{"formula": "KHBPO₅", "sg": "Cc, #9", "xc": "hybrid DFT (HSE06)", "calculated smallest valence-to-conduction band separation at the same k-point [eV]": 7.90}
{"formula": "LiAl(CN₂)₂", "sg": "C2/c, #15", "xc": "DFT (r2SCAN)", "D_calc [g/cm³]": 2.40, "energy relative to competing phases [meV atom⁻¹]": 16, "E_coh [eV/atom]": 5.58}
{"formula": "Cs₃Sr₂Cl₇", "sg": "I4/mmm, #139", "xc": "r²SCAN0", "formation energy from the elements [eV/atom]": -2.60}
{"formula": "Pr₂WN₄", "sg": "Fd3̄m, #227", "xc": "hybrid DFT (HSE06)", "remark": "4f levels left out", "calculated E_gap [eV]": 0.80}
{"formula": "Na₃AuO₂", "sg": "P4₂/mnm, #136", "xc": "DFT (r2SCAN)", "electronic contribution to the dielectric constant from r2SCAN": 3.16}
{"formula": "ruthenium tetraphosphide (RuP₄)", "sg": "P2₁/c, #14", "experiment": "RuP4 (r (CdP4 type), P21/c): density = 4.86 g/cm³ (298 K, X-ray density)", "xc": "DFT (r2SCAN)", "D_calc [g/cm³]": 4.75, "energy relative to competing phases [meV atom⁻¹]": 7, "E_coh [eV/atom]": 4.49}
{"formula": "ScUO₄", "sg": "P2₁/c, #14", "xc": "DFT (r2SCAN)", "volume per atom [Å3/atom]": 13.6}
{"formula": "CoMnO3", "sg": "R-3", "experiment": "saturation moment per atom = 0.144 μB (ilmenite, extrapolated to 0 K and infinite field)", "xc": "r²SCAN+U", "net magnetization [μB per atom]": 0.00}
{"formula": "Ag7ZrF15", "sg": "Cm", "xc": "DFT (r2SCAN)", "remark": "the magnetic order is undecided", "net magnetization [μB per atom]": 0.02}
{"formula": "NiCo₂O₂F₄", "sg": "P4₂/mnm, #136", "xc": "r²SCAN+U", "D_calc [g/cm³]": 4.92, "energy relative to competing phases [meV atom⁻¹]": 168}
{"formula": "VRe₂Mn", "sg": "Fm3̄m, #225", "xc": "DFT (r2SCAN)", "D_calc [g/cm³]": 14.48, "E_coh [eV/atom]": 5.89, "electronic DOS g(EF) [per eV per atom]": 0.614}
{"formula": "Gd3Ni2", "sg": "C2/m", "experiment": "volume = 23.18 Å³/atom (293 K, diffraction)", "xc": "DFT (PBE)", "volume per atom [Å3/atom]": 23.2}
{"formula": "anti-Ruddlesden–Popper Ca₄As₂O", "sg": "I4/mmm, #139", "xc": "diffusion Monte Carlo on cohesion (with LDA's fixed nodes)", "DMC atomization energy per atom [eV/atom]": 4.19}
{"formula": "Sr₂NiO₂Cl₂", "sg": "I4/mmm, #139", "xc": "DFT (r2SCAN)", "net magnetization [μB per atom]": 0.00}
{"formula": "AuSnF₈", "sg": "Cm, #8", "xc": "DFT (PBE)", "D_calc [g/cm³]": 3.93, "energy relative to competing phases [meV atom⁻¹]": 7, "E_coh [eV/atom]": 3.17}
{"formula": "(H₃O)UO₂(PO₄)", "sg": "Pc, #7", "xc": "r²SCAN+rVV10", "calculated E_gap [eV]": 2.48}
{"formula": "orthorhombic LuFeO₃", "case": "compare: mixture", "xc": "LDA against the same mixture", "E(compound) − E(competing-phase mixture) in DFT-LDA [meV atom⁻¹]": 23}
{"formula": "AgPbCl₃", "sg": "R3c, #161", "xc": "r²SCAN+rVV10", "calculated E_gap [eV]": 3.25}
{"formula": "LuIr₃B", "sg": "Pm3̄m, #221", "xc": "DFT (r2SCAN)", "modulus of elasticity in shear [GPa]": 124.4, "E [GPa]": 320}
{"formula": "LiOsO₄", "sg": "C2/m, #12", "xc": "r²SCAN+rVV10", "volume per atom [Å3/atom]": 10.3}
{"formula": "Rb₂TaNbSe₆", "sg": "Cm, #8", "xc": "r²SCAN+rVV10", "calculated E_gap [eV]": 0.00}
{"formula": "Na₆Cu₉(PO₄)₈", "sg": "P1̄, #2", "xc": "DFT (r2SCAN)", "calculated Eg (Na fully extracted) [eV]": 0.00}
{"formula": "K₂HgSnTe₄", "sg": "I4̄2m, #121", "xc": "hybrid DFT (HSE06)", "volume per atom [Å3/atom]": 35.5}
{"formula": "I₆BrCl", "sg": "P1, #1", "xc": "HSE06+D3", "net magnetization [μB per atom]": 0.00}
{"formula": "KZn₄Sb₃O₁₂", "sg": "R3, #146", "xc": "DFT (r2SCAN)", "D_calc [g/cm³]": 5.69, "energy relative to competing phases [meV atom⁻¹]": -18, "E_coh [eV/atom]": 4.10}
{"formula": "Zr₂Nb₃N₆", "sg": "Cm, #8", "xc": "DFT (r2SCAN)", "volume per atom [Å3/atom]": 11.9}
{"formula": "Na₃LaAl₂P₄", "sg": "Cm, #8", "xc": "DFT (r2SCAN)", "D_calc [g/cm³]": 2.83, "energy relative to competing phases [meV atom⁻¹]": 61, "E_coh [eV/atom]": 3.63}
{"formula": "Ba3AsAt3", "sg": "Pmmm", "xc": "hybrid DFT (HSE06)", "calculated smallest valence-to-conduction band separation at the same k-point [eV]": 1.80}
{"formula": "Na₃Ba₂Os₂O₁₂", "sg": "Pmm2, #25", "xc": "DFT (r2SCAN)", "formation energy from the elements [eV/atom]": -1.68}
{"formula": "Cs₂CoO₃", "sg": "C2/m, #12", "xc": "DFT (r2SCAN)", "volume per atom [Å3/atom]": 21.9}
{"formula": "V₂MoO₆", "sg": "P2₁/c, #14", "xc": "r²SCAN+U", "largest atomic magnetic moment [μ_B]": 1.03, "μ0M [T]": 0.50, "lowest energy among non-FM spin configurations, referenced to FM [meV per magnetic atom]": 10.8}
{"formula": "MnV₂O₄", "sg": "Fd3̄m, #227", "experiment": "volume = 11.04 Å³/atom (diffraction)", "xc": "DFT (r2SCAN)", "volume per atom [Å3/atom]": 10.8}